{"formula": "orthorhombic LaScO3", "case": "using the r²SCAN-relaxed structure", "xc": "DFT-HSE06", "calculated VBM–CBM gap [eV]": 5.83, "experimental value": "band gap = 6.0 eV (onset of optical conductivity)"}
{"formula": "dioptase (CuSiO3·H2O)", "xc": "MS2", "remark": "in its own antiferromagnetic order", "total magnetic moment per atom [μB per atom]": 0.00}
{"formula": "alpha-Ta5Si3", "xc": "r2SCAN+D3", "enthalpy of formation [eV atom⁻¹]": -0.71, "experimental value": "formation enthalpy = -334.7 kJ/mol (tetragonal, 298 K)"}
{"formula": "A15 Nb3Pb", "sg": "Pm-3n, cubic", "xc": "DFT-PBE", "total magnetic moment per atom [μB per atom]": 0.00}
{"formula": "trigonal Rb3Sb2Br9", "sg": "P-3m1, trigonal", "case": "r2SCAN+rVV10 optimized structure", "xc": "DFT-HSE06", "calculated smallest direct band-gap energy Eg,dir [eV]": 2.33, "experimental value": "optical gap = 2.48 eV (at an unstated temperature)"}
{"formula": "hexagonal CaTa4O11", "sg": "P6322, hexagonal", "xc": "DFT-r2SCAN", "enthalpy of formation [eV atom⁻¹]": -3.22}
{"formula": "layered LiCoO2", "sg": "R-3m", "xc": "PBE+D3", "C33 [GPa]": 230, "C44 [GPa]": 64.4, "C66 [GPa]": 128}
{"formula": "monoclinic RbAuI3", "sg": "C2/m, monoclinic", "case": "r2SCAN+rVV10 optimized structure", "xc": "LC-ωPBE", "calculated smallest direct band-gap energy Eg,dir [eV]": 4.59}
{"formula": "CsCl-type LaAg", "xc": "r2SCAN+rVV10", "modulus of elasticity in shear (isotropic) [GPa]": 18.1, "isotropic Young's modulus [GPa]": 49.2, "polycrystalline Poisson's ratio ν": 0.358, "C11 [GPa]": 74.0, "C12 [GPa]": 49.6, "C13 [GPa]": 49.6, "experimental value": "C11 = 60.3 GPa (270 K, elastic constant measurement), C12 = 43.2 GPa (270 K, elastic constant measurement)"}
{"formula": "rock-salt PbSe", "xc": "vdW-DF3-opt2", "C33 [GPa]": 134, "C44 [GPa]": 16.7, "C66 [GPa]": 16.7, "experimental value": "C44 = 15.9 GPa (rock salt, 298 K)"}
{"formula": "orthorhombic Cs2CrO4", "sg": "Pnma, orthorhombic", "xc": "BEEF-vdW", "enthalpy of formation [eV atom⁻¹]": -2.11, "experimental value": "formation enthalpy = -341.57 kcal/mol (298 K)"}
{"formula": "Tb4GaSbS9", "sg": "Aea2", "xc": "MS2", "enthalpy of formation [eV atom⁻¹]": -1.68}